Simulation summary

When the (111) surface of Zn3Si5C2N6 [I-43m] is calculated with r2SCAN (remark: may be polar), the surface energy is 2.9 J/m2.
When LiSc8(NH)(NH2)3F20 [P1] is calculated with r2SCAN, the formation energy is -3.1 eV/atom.
When orthorhombic Pt2NiGa [Pmmn, #59] is calculated with r2SCAN, the density is 15.58 g/cm³, the energy above competing phases is 44 meV/atom, the cohesive energy is 5.14 eV/atom and the states at Fermi level is 0.62 per eV per atom.
We ran r2SCAN on monoclinic Cr3Nb9S16 [C2/m, #12] and found that its bulk modulus is 96 GPa.
We ran r2SCAN on orthorhombic ZrAsN [Cmcm, #63] and found that its theoretical band gap is 0.0 eV.
We ran r2SCAN+U on triclinic Lu2Co(SeO4)2(TeO3)2 [P-1, #2] (remark: the magnetic order is undecided) and found that its largest atomic moment is 2.62 μB, its magnetisation is 0.11 T and its lead of parallel spins over the best other order is -1 meV per magnetic atom.
When the triclinic Cu2InAlSe3S (1-10) surface [P1, #1] is calculated with r2SCAN, the surface energy is 0.5 J/m2.
We ran r2SCAN on Ca5Si3 [I4/mcm] and found that its density is 2.19 g/cm³, its energy above competing phases is -4 meV/atom, its cohesive energy is 3.62 eV/atom and its states at Fermi level is 0.25 per eV per atom. As measured, it has a density of 2.22 g/cm³ (Cr5B3 type, single crystal, X-ray density).
When the monoclinic CuMnS2 (20-1) surface [C2/m, #12] is calculated with r2SCAN, the work function is 5.1 eV.
When monoclinic MgF2 [P2/m, #10] is calculated with r2SCAN+rVV10, the volume is 11 Å³/atom. When MgF2 (P42/mnm) is measured, the volume is 10.73 Å³/atom (diffraction).
When Nb3InC2 [P63/mmc] is calculated with r2SCAN, the shear modulus is 128 GPa and the Young's modulus is 317 GPa.
When triclinic NiFeHfTi2Mo18S41 [P1, #1] is calculated with r2SCAN, the density is 4.80 g/cm³, the energy above competing phases is 85 meV/atom, the cohesive energy is 4.82 eV/atom and the states at Fermi level is 0.14 per eV per atom.
When monoclinic VO2F [C2/m, #12] is calculated with r2SCAN+rVV10, the formation energy is -2.6 eV/atom.
We ran r2SCAN+rVV10, without spin-orbit coupling, over all directions on monoclinic Mg9Zn2O10(OH)F [P2/m, #10] and found that its electron effective mass is 0.57 m_e.
We ran r2SCAN on monoclinic La3InO6 [P2_1/c, #14] and found that its density is 6.65 g/cm³, its energy above competing phases is 74 meV/atom and its cohesive energy is 6.29 eV/atom.
We ran r2SCAN on the hexagonal ThTc3B2 (10-11) surface [P6/mmm, #191] and found that its surface energy is 2.2 J/m2.
We ran r2SCAN on the tetragonal LiMg4Zn2AlTe8 (100) surface [I-4m2, #119] and found that its surface energy is 0.3 J/m2.
We ran r2SCAN on a neutral silver-site vacancy (V_Ag) in tetragonal Y4Ir2CuAg [P4/mmm, #123] and found that its change of the net moment by a vacancy is 0.00 μB.
When tetragonal Li2Ca2Pd2H [P-4m2, #115] is calculated with r2SCAN, the formation energy is -0.4 eV/atom.
When hexagonal Ni4Cu7Zn [P6_3, #173] is calculated with r2SCAN (remark: the magnetic order is undecided), the magnetic moment is 0.1 μB/atom.
When monoclinic ZnAlAsS [Cc, #9] is calculated with r2SCAN, the magnetic moment is 0.0 μB/atom.
We ran r2SCAN on orthorhombic Nb6AlPb [Pmma, #51] and found that its magnetic moment is 0.0 μB/atom.
We ran r2SCAN on orthorhombic CoMn3MoN5 [Pnma, #62] and found that its density is 7.01 g/cm³, its energy above competing phases is 23 meV/atom, its cohesive energy is 4.87 eV/atom and its states at Fermi level is 0.28 per eV per atom.
When ZnAl2SiP4 [I-42m] is calculated with DD-r2SCANH with spin-orbit coupling, the theoretical band gap is 2.3 eV.